Computed values

Q: What does GGA-PBEsol give for a neutral copper antisite on the arsenic site (Cu_As) in Cu2AsO4 in I4_1/amd (28-atom supercell, elemental reference states)?
A: The formation energy is 2.57 eV.

Q: What does HSE give for the (010) surface plane of RuB (ruthenium monoboride) in Immm (film thickness 7.4 Å) (remark: doubtful: it includes the strain energy of another functional's geometry)?
A: The surface energy is 3.48 J m-2.

Q: What does MACE-MPA-0 (machine-learned potential) give for a neutral P-on-Fe antisite in ThFe4P12 in Im-3 (34-atom cell, from the pure elements)?
A: The formation energy is 2.71 eV.

Q: What does HSE give for the Mn3FeNi2(110) surface in P4/mmm (film thickness 4.0 Å)?
A: The computed E_g is 0.00 eV.

Task: estimate the GGA-PBEsol result for the ordered In0.5Al0.5Te(11-20) surface in R3m (film thickness 8.1 Å).
Answer: E_vac − E_VBM 5.00 eV

Q: What does HSE06+D3(BJ) give for substitutional iodine on the selenium site (I_Se) (next to 3 Hf) in Hf3TiSe6Te2 in P2/m (1 out of 24)?
A: The DOS within ~0.4 eV of E_F is 0.228 states/eV per atom.

Q: What does HSE give for α-cristobalite silica?
A: The lattice constant a is 5.070 angstrom, the unit cell dimension c is 7.086 angstrom, the D_calc is 2.191 g/cm³, the mean nearest-neighbour (NN) spacing is 1.609 angstrom and the shortest nearest-neighbor distance is 1.609 angstrom.
Experimentally, SiO2 (P41212) has a = 4.971, c = 6.928 Å (α-cristobalite) and a density of 2.3 g/cm³ (low cristobalite, 296 K).

Task: estimate the HSE result for the Ta3MoSi2(110) surface in Fmm2 (film thickness 4.3 Å).
Answer: DOS within ~0.2 eV of E_F 0.475 states/eV per atom

Q: What does HSE give for the Ca4PdIn(001) surface in C2/c (film thickness 11.2 Å) (remark: doubtful: it includes the strain energy of another functional's geometry)?
A: The surface energy is 0.65 J m-2.

Q: What does HISS give for the BaLaNO(11-20) surface in R3m (film thickness 9.4 Å)?
A: The EA is 0.99 eV.

Task: estimate the r²SCAN result for LN-type zinc metastannate.
Answer: lattice constant a 5.280 angstrom and unit cell dimension c 14.04 angstrom
As measured, ZnSnO3 (R3c) has a = 5.262, c = 14.003 Å (powder).

Task: estimate the r²SCAN result for the (010) surface of AgZnGaS3 in Cm (9.5 Å film).
Answer: surface energy 0.42 J m-2

Q: What does r²SCAN give for the SrRh2Bi2(100) surface in P2_1/m (film thickness 9.6 Å)?
A: The surface energy is 0.65 J m-2.

Task: estimate the HSE result for a neutral sulfur-site vacancy (V_S) (site 1 of 2) in AgAuS2 in P2_1/c (supercell of 32 atoms).
Answer: computed largest E_g near the Fermi energy 0.729 eV and computed HOMO-LUMO gap 0.729 eV

Task: estimate the r2SCAN+D3(BJ)-ATM result for substitutional bismuth on the sulfur site (Bi_S) in β-mercury sulfide (1 out of 16).
Answer: ΔE_sub 2.01 eV

Task: estimate the GGA-PBEsol result for a neutral palladium-site vacancy (V_Pd) in Cs2PdHgBr6 in I4/mmm (supercell of 40 atoms).
Answer: total magnetization of the cell 1.994 μ_B and largest local magnetic moment (spin contribution) 0.430 μ_B